ZrGeO$_{4}$(100) (I$\bar{4}$m2, no. 119), 5.7 Å thick layer by PBEsol => calculated direct gap E$_{g}$,dir 2.779 eV
2H-GaAs(11$\bar{2}$0), 6.1 Å thick layer by HSE06@PBE => calculated direct gap E$_{g}$,dir 1.986 eV [experiment: bulk GaAs (cubic, F-43m): band gap 1.42 eV (direct)]
PdSeO3 (P21/m) by HSE06@PBE => calculated direct gap E$_{g}$,dir 2.916 eV
Sb$_{2}$STe$_{2}$ (R3m, no. 160), 2D slab, 2 monolayers by HSE03 => calculated direct gap E$_{g}$,dir 0.493 eV
MgZn$_{3}$O$_{4}$(11$\bar{2}$0) (P3m1, no. 156), 4.8 Å thick layer by HSE06@PBE => calculated direct gap E$_{g}$,dir 3.698 eV [experiment: MgZn3O4 (alloy, P63mc): band gap 3.83 eV (film, optical absorption)]
BiSbTe3 (R3m), sheet, 1 layer by HSE06@PBE => calculated direct gap E$_{g}$,dir 1.393 eV
W2SSe3 (C2/m), sheet, 1 layer by GLLB-SC => calculated direct gap E$_{g}$,dir 2.193 eV
PbTiBr$_{6}$ (R3, no. 146), 2D slab, 4 monolayers by rSCAN => calculated direct gap E$_{g}$,dir 1.347 eV
BeCdZnSe$_{3}$(11$\bar{2}$0) (P3m1, no. 156), 7.9 Å thick layer by HSE06@PBE => calculated direct gap E$_{g}$,dir 2.850 eV
Cd$_{2}$SSe(10$\bar{1}$0) (P6$_{3}$mc, no. 186), 3.7 Å thick layer by r²SCAN => calculated direct gap E$_{g}$,dir 2.071 eV
Li4CaN2 (I41/amd) by HSEsol => calculated direct gap E$_{g}$,dir 2.461 eV
InGaAl2N4 (Cm), (010) surface, 8.1 Å film by PBE0@PBE => calculated direct gap E$_{g}$,dir 3.393 eV
InGaS$_{2}$(100) (Pmn2$_{1}$, no. 31), 3.8 Å thick layer by HSE06@PBE => calculated direct gap E$_{g}$,dir 1.988 eV
SnGeS2Se2 (Pm) by PBE0@PBE => calculated direct gap E$_{g}$,dir 1.650 eV
WZ InP(10$\bar{1}$0), 14.6 Å thick layer by HSE06@PBE => calculated direct gap E$_{g}$,dir 1.430 eV [experiment: InP (P63mc): band gap 1.42 eV (nanostructure, 300 K, photoluminescence)]
Ga3AlAs4 (P3m1), (11-20) surface, 4.1 Å film by PBE0@PBE => calculated direct gap E$_{g}$,dir 3.240 eV [experiment: Ga0.75Al0.25As (alloy, F-43m): band gap 1.81 eV (film, 300 K, direct, reflectivity)]